{"compound": "MgCdSnGeO6", "space_group": "R3", "method": "vdW-DF-cx", "cell volume per atom [Å^3/atom]": 11.4}
{"compound": "La2MoO6", "space_group": "R-3, rhombohedral", "method": "PBE", "cell volume per atom [Å^3/atom]": 20.4, "measured": "La2MoO6 (I-42m): volume 14.85 Å³/atom (diffraction)"}
{"compound": "wurtzite GaN", "space_group": "P63mc", "system": "-0.5% biaxial strain in the (0001) plane", "method": "PBEsol", "cell volume per atom [Å^3/atom]": 11.3, "measured": "unstrained GaN (P63mc): volume 11.52 Å³/atom (diffraction)"}
{"compound": "cubic antiperovskite Ca3GeO", "space_group": "Pm-3m", "method": "MACE-MPA-0 (machine-learned potential)", "cell volume per atom [Å^3/atom]": 21.9, "measured": "volume 21.14 Å³/atom (diffraction)"}
{"compound": "Ti3P-type Ta3Si", "system": "+1.6% [001] uniaxial strain", "method": "PBEsol", "cell volume per atom [Å^3/atom]": 16.6}
{"compound": "LiAg3O2", "space_group": "R-3m, rhombohedral", "method": "MACE-MPA-0 (machine-learned potential)", "cell volume per atom [Å^3/atom]": 17.2, "measured": "LiAg3O2 (Ibam): volume 14.10 Å³/atom (diffraction)"}
{"compound": "NbWS3Se", "space_group": "C2/m, monoclinic", "system": "(100) plane strained biaxially by -0.75%", "method": "GFN1-xTB (tight binding)", "remark": "doubtful: the cells may differ in a second way, such as a distortion that only some of them made, so their differences needn't come from the stated change", "cell volume per atom [Å^3/atom]": 16.8}
{"compound": "La2CrN2O2", "space_group": "P-6m2, hexagonal", "system": "at a pressure of 3 GPa", "method": "MACE-MPA-0 (machine-learned potential)", "cell volume per atom [Å^3/atom]": 15.1}
{"compound": "Mo2Se3Te", "space_group": "P3m1, trigonal", "method": "PET-MAD-S 1.6+D3(BJ) (machine-learned potential)", "cell volume per atom [Å^3/atom]": 21.8}
{"compound": "ScGaAlN3", "space_group": "P3m1, trigonal", "method": "PBE", "cell volume per atom [Å^3/atom]": 9.9}
{"compound": "TaNbW2", "space_group": "C2/m", "method": "PET-OMat-S (machine-learned potential)", "cell volume per atom [Å^3/atom]": 17.1}
{"compound": "CuPt-ordered In2PAs", "system": "+1% [0001] uniaxial strain", "method": "PBE", "cell volume per atom [Å^3/atom]": 28.0}
{"compound": "MgCo5O6", "space_group": "Cm, monoclinic", "method": "PBE", "cell volume per atom [Å^3/atom]": 11.9}
{"compound": "trirutile cobalt tantalate", "system": "non-spin-polarized", "method": "PBEsol", "cell volume per atom [Å^3/atom]": 10.8, "measured": "CoTa2O6 (P42/mnm): volume 11.43 Å³/atom (diffraction)"}
{"compound": "In3As2Sb", "space_group": "P1, triclinic", "system": "(010) plane strained biaxially by +0.75%", "method": "PBEsol", "remark": "doubtful: it relaxed to a cell whose proportions differ from the given one's by over 8%", "cell volume per atom [Å^3/atom]": 30.6}
{"compound": "K2HgF4", "space_group": "I4/mmm, tetragonal", "method": "LDA", "cell volume per atom [Å^3/atom]": 18.2}
{"compound": "MnZnOS", "space_group": "P3m1, trigonal", "system": "-1.5% [0001] uniaxial strain", "method": "SevenNet-l3i5 (machine-learned potential)", "cell volume per atom [Å^3/atom]": 16.9}
{"compound": "Pd3Pt3Si2", "space_group": "Pmmm", "method": "BLYP", "cell volume per atom [Å^3/atom]": 15.7}
{"compound": "Li2PdAg", "space_group": "Fm-3m, cubic", "method": "LDA", "cell volume per atom [Å^3/atom]": 12.9}
{"compound": "HfZr5N6", "space_group": "C2/m, monoclinic", "system": "(100) plane strained biaxially by +1%", "method": "PBEsol", "cell volume per atom [Å^3/atom]": 11.9}
{"compound": "AlSiGeTaO8", "space_group": "I-4m2, tetragonal", "system": "(001) plane strained biaxially by +0.5%", "method": "LDA", "cell volume per atom [Å^3/atom]": 10.0}
{"compound": "ScTaSiGe", "space_group": "Pmc2_1, orthorhombic", "method": "PBEsol", "cell volume per atom [Å^3/atom]": 16.5}
{"compound": "Hg5Se4Te", "space_group": "I-4m2, tetragonal", "system": "+2% [001] uniaxial strain", "method": "Stillinger-Weber (force field)", "cell volume per atom [Å^3/atom]": 29.3}
{"compound": "Mg3FeSi2O8", "space_group": "Pmc2_1, orthorhombic", "method": "PBEsol", "cell volume per atom [Å^3/atom]": 10.5}